DFT results

PET-OMat-S (machine-learned potential) run on Zn3MgS2Se2 [Amm2, orthorhombic] finished: E_f = -0.89 eV per atom
MACE-MPA-0 (machine-learned potential) run on Ag4Y6CeLa [I4/mmm, tetragonal] finished: vt (polycrystal) = 1.986 km s⁻¹, Debye temperature from elastic constants = 218.3 K
r²SCAN run on PdCu3 [Cmcm] finished: electron-phonon mass enhancement parameter λ = 0.128, electronic mean free path ℓ at 300 K = 31.14 nm
r²SCAN run on AuIn3Sb4 [I-42m, tetragonal] finished: frequency of the lowest Γ-point optical mode (negative values denote imaginary frequencies) = 37.96 cm^-1
r2SCAN+rVV10 run on SnSb2Te4 [R-3m, rhombohedral] finished: lattice parameter a = 4.332 Å, c-axis lattice parameter = 42.14 Å, volumetric mass density = 6.348 g cm⁻³, mean nearest-neighbour distance = 3.055 Å, minimum distance from Sn to its nearest neighbors = 3.129 Å, maximum first-shell bond length around tin = 3.129 Å; vs expt.: a = 4.296, c = 41.542 Å (powder X-ray diffraction at room temperature), density 6.493 g/cm³ (trigonal, calculated from lattice parameters)
r²SCAN run on Cr2CaAs2 [P-3m1, trigonal] (remark: not the ground state; without LO-TO splitting) finished: highest phonon wavenumber at q = 0 (without LO–TO splitting) = 224 cm^-1
GGA-PBEsol run on Zn3AsBrCl2 [Pm, monoclinic] finished: computed energy band gap = 0.97 eV
r²SCAN run on AlIn3As4 [Pm, monoclinic] finished: volumetric mass density = 5.168 g cm⁻³, mean nearest-neighbour distance = 2.550 Å, lattice parameter a = 6.957 Å, b lattice parameter = 4.228 Å, c-axis lattice parameter = 7.331 Å, lattice angle β of the conventional cell = 90.04 degrees